Calculated properties

* ordered Hf0.25Zr0.75Se2 (P-3m1, trigonal), sheet, 3 monolayers: PBE+D3(BJ) average nearest-neighbor distance ⟨dNN⟩ 2.678 Å, height difference Δz between the highest and lowest atoms 15.28 Å, mean interlayer distance 6.049 Å
* SnHfO3 (R-3, rhombohedral), sheet, 2 monolayers: DFT (LDA) electron affinity 2.67 eV
* Sn3Se2Te(11-20) slab (P-3m1, trigonal), slab thickness = 8.7 Å: DFT-r2SCAN ionization energy 4.69 eV
* tetragonal InTe (I4/mcm), (101) surface, 8.3 Å film: SevenNet-l3i5 (machine-learned potential) surface energy per unit area 0.27 J/m²
* 1T-TiSe2 (P-3m1), sheet, 4 layers: r2SCAN+D3(BJ) density of states N(E) averaged over approximately EF ± 0.2 eV 0.225 states/eV per atom
* HfWO4 (Pmn21), (100) surface, 4.5 Å film: DFT (LDA) (remark: doubtful: it includes the strain energy of another functional's geometry) surface energy per unit area 2.13 J/m²
* Ga2AlSb3(100) slab (Imm2, orthorhombic), slab thickness = 4.3 Å: DFT-r2SCAN surface energy per unit area 0.49 J/m²
* face-centered cubic Li: PET-OMat-S (machine-learned potential) average volume per atom 20.1 Å3/atom [observed: volume 21.35 Å³/atom (diffraction)]
* Ga5P4As (R3m), (11-20) surface, 3.9 Å film: PET-OMAD-S+D3(BJ) (machine-learned potential) surface energy per unit area 0.95 J/m²
* WCrSi4(100) slab (C2/m, monoclinic), slab thickness = 11.5 Å: DFT-r2SCAN (remark: doubtful) density of states N(E) averaged over approximately EF ± 0.2 eV 0.396 states/eV per atom
* Ni2AsBi (P-6m2), (11-20) surface, 5.7 Å film: PBE+rVV10L work function 4.51 eV
* PtNi3Si4 (Pm), under -1.2% of biaxial strain in the (010) plane (on the ordered crystal's own axes): RPBE density of states N(E) averaged over approximately EF ± 0.4 eV 0.290 states/eV per atom
* zinc-blende GaP (F-43m): PBE+D4 (remark: doubtful: it includes the strain energy of another functional's geometry) heat of formation -0.40 eV/atom [observed: formation enthalpy -100.2 kJ/mol (zincblende, 298 K)]
* ordered Ge0.7Si0.3 (Imm2, orthorhombic): DFT-PBEsol average volume per atom 22.0 Å3/atom
* WIrO4(010) slab (Cmmm, orthorhombic), slab thickness = 13.4 Å: DFT-PBE work function 4.84 eV
* TaZr3Si4 (Pm, monoclinic): DFT (LDA) average volume per atom 16.4 Å3/atom
* InAl2As3 (P3m1), (11-20) surface, 8.2 Å film: DFT-PBE ionization energy 5.22 eV
* CuCrS2 (R3m, rhombohedral), Zn-for-Cr substitution (ZnCr), site fraction 1/7: DFT-PBEsol net spin magnetisation per cell 17.02 μ_B, largest atomic spin magnetic moment 2.764 μ_B
* TiMoC2 (R-3m, rhombohedral): DFT-r2SCAN a-axis length 3.055 Å, cell parameter along the c axis 15.15 Å
* NiAgIn4 (I422): DFT-PBEsol density of states N(E) averaged over approximately EF ± 0.2 eV 0.483 states/eV per atom
* CuPt-ordered In0.5Ga0.5Sb(11-20) slab, slab thickness = 11.2 Å: PBE0+D4 calculated Eg^dir 1.709 eV [observed: bulk In0.5Ga0.5Sb (alloy, F-43m): band gap 0.43 eV]
* Ti5Ge3 (P63/mcm, hexagonal), neutral interstitial H (H_i), 32-atom supercell: optB88-vdW density of states N(E) averaged over approximately EF ± 0.4 eV 0.798 states/eV per atom
* ordered Al0.5Ga0.5N (P4/mmm, tetragonal): DFT-r2SCAN alloy formation enthalpy from the Fm-3m parent compounds AlN and GaN 40.90 meV/atom
* Sb3AsO6 (P21, monoclinic): PBEsol+D3(BJ) average electron effective mass 1.14 m₀
* β-Ge3N4(0001) slab (P63/m, hexagonal), slab thickness = 4.6 Å: DFT (LDA) surface energy per unit area 2.47 J/m²
* ordered Ba0.5Sr0.5TiO3 (R3m, rhombohedral), neutral vacancy on the Ti sublattice (VTi) (site 1 of 2), 30-atom supercell: DFT-PBE mean radial shift ⟨Δr⟩ of the defect's first neighbours (negative if inward) 0.315 Å, maximum change in position of a host atom 0.385 Å
* YCl, sheet: DFT (LDA) work function 4.95 eV
* In6AsP2Sb3(10-10) slab (P31m, trigonal), slab thickness = 13.4 Å: MACE-MPA-0 (machine-learned potential) surface energy per unit area 0.34 J/m²
* CoVP2(11-20) slab (P63/mmc, hexagonal), slab thickness = 6.6 Å: DFT-PBE average nearest-neighbor distance ⟨dNN⟩ 2.213 Å, separation of the film's two opposite outermost atomic planes 5.535 Å, shortest interatomic distance d_min 2.130 Å
* rock-salt CdO: DFT-PBEsol average volume per atom 13.0 Å3/atom [observed: volume 12.95 Å³/atom (diffraction)]
* ordered Si1.5Ge0.5C(010) slab (Cc, monoclinic), slab thickness = 5.0 Å: rSCAN (remark: doubtful: it includes the strain energy of another functional's geometry) surface energy per unit area 1.53 J/m²
* ordered Si0.5Sn0.125Ge0.375 (P-43m, cubic): DFT-PBE polycrystalline transverse sound velocity 3.518 km s⁻¹, θD from elastic constants 404.8 K